Q: What does GFN1-xTB (tight binding) give for indium phosphide?
A: The average volume per atom is 26.7 Å3/atom.
As measured, it has a volume of 25.41 Å³/atom (diffraction).

Q: What does DFT-PBEsol give for SiGe2N4 in P21/m?
A: The average volume per atom is 11.9 Å3/atom.